Computed values

crystal	symmetry	system	theory	remark	result	measured
Ga₃PSb₂(010)	Imm2	film thickness 19.0 Å	DFT-HSE06	doubtful: the step to a band edge, which was taken from another method's bands, may not hold here	calculated minimum vertical band gap 0.960 eV	-
LaTi₃Si₄	Pm	-	DFT-r2SCAN	-	formation energy per atom -0.6 eV per atom	-
AlB₃N₄(112̄0)	P3m1	film thickness 4.1 Å	DFT-HSE06	-	calculated VBM–CBM gap 3.0 eV	-
wurtzite silver bromide(112̄0)	P6₃mc	film thickness 8.7 Å	DFT (LDA)	-	ionization energy 6.5 eV	AgBr (Fm-3m): ionisation energy = 6 eV (photoemission threshold)
AgAl	R3̄m	Au_Ag, 1-in-16 replacement	DFT (LDA)	doubtful: it includes the strain energy of another functional's geometry	energy of substitution -0.5 eV	-
HfVS₄	P2/m	nanosheet, 1 monolayer	PBE+D3(BJ)	-	density of states within about 0.2 eV of the Fermi energy 0.458 states/eV per atom; spin polarisation of the electronic states near the Fermi level 89.62 %; highest spin moment of any atom 1.052 μB	-
MgCu2	I41/amd	-	DFT-PBEsol	-	mean atomic volume 14 Å3/atom	MgCu2 (Fd-3m): volume = 14.42 Å³/atom (diffraction)
Na₅InSe₂S₂	P2₁	-	DFT-PBEsol	-	formation energy per atom -1.0 eV per atom	-
HfO2	P-3m1	sheet, 2 layers	HSE06@PBE	-	calculated VBM–CBM gap 6.5 eV	bulk HfO2 (phase not stated): band gap = 5.8 eV (approximate value)
CuAl₂S₄	-	nanosheet	DFT-PBEsol	doubtful	work function Φ 6.7 eV	-
silver thioarsenite	R3c	neutral Va_Ag, 28-atom host supercell, chemical potentials taken from the elemental phases	r2SCAN+D3(BJ)	doubtful: it includes the strain energy of another functional's geometry	energy of formation 0.5 eV	-
Al₄HfZrC₅	Cm	Hg_Al (site 1 of 4), 1-in-12 replacement	AM05	-	density of states within about 0.4 eV of the Fermi energy 0.207 states/eV per atom	-
SnS	Pnma	(010) surface, 6.0 Å film	DFT-PBE	-	calculated VBM–CBM gap 1.0 eV	bulk SnS (Pnma): band gap = 1.06 eV (single crystal, 300 K, indirect, XPS and IPES)
RuRhAgAl	F4̄3m	-	LAK	-	density of states within about 0.4 eV of the Fermi energy 1.015 states/eV per atom	-
silver(110)	Fm3̄m	film thickness 8.5 Å	DFT (LDA)	-	surface energy per unit area 1.4 J/m²	Ag (Fm-3m): mean surface energy = 1.14 J/m² (crystal-vapor)
Ca4F6BrCl	Pm	-	DFT-PBEsol	-	polycrystalline shear modulus in the Voigt-Reuss-Hill approximation 20.59 GPa; Young's modulus (Voigt–Reuss–Hill average) 53.40 GPa; highest Γ-point phonon frequency of the simulation cell 377.9 cm^-1; ΔE_mix vs. R3m Ca₂F₃Cl and R3m Ca₂F₃Br 2.010 meV/atom	-
In₂AlAs₃(010)	Imm2	film thickness 12.6 Å	WC	doubtful: it includes the strain energy of another functional's geometry	surface energy per unit area 0.6 J/m²	-
IrCo	C2/m	-	RPBE	-	density of states within about 0.2 eV of the Fermi energy 1.266 states/eV per atom; average electron speed at the Fermi level 3.559 10⁵ m/s; spin polarisation of the electronic states near the Fermi level -12.12 %; highest spin moment of any atom 1.117 μB	-
manganese phosphorus trisulfide	C2/m	nanosheet, 1 monolayer	rev-vdW-DF2	not the ground state	magnetic moment per atom 1.0 μB/atom	-
Hf₄CN₃(112̄0)	R3̄m	film thickness 4.8 Å	DFT-r2SCAN	-	work function Φ 3.5 eV	-
NbW₃C₄(100)	Imm2	film thickness 7.4 Å	DFT-PBE	-	average nearest-neighbor distance ⟨dNN⟩ 2.121 Å; slab thickness between the outermost nuclei 5.900 Å; closest atom–atom distance 2.016 Å	-
TiSnSi₂O₈	Pm	-	SevenNet-0 (machine-learned potential)	-	formation energy per atom -2.4 eV per atom	-
C16 Zr₂Ni(101)	-	film thickness 10.2 Å	DFT-PBEsol	-	density of states within about 0.2 eV of the Fermi energy 1.207 states/eV per atom	-
strontium nickel molybdate	I4/m	In_Ni, 1-in-4 replacement	rev-vdW-DF2	doubtful: it includes the strain energy of another functional's geometry	energy of substitution -0.8 eV	-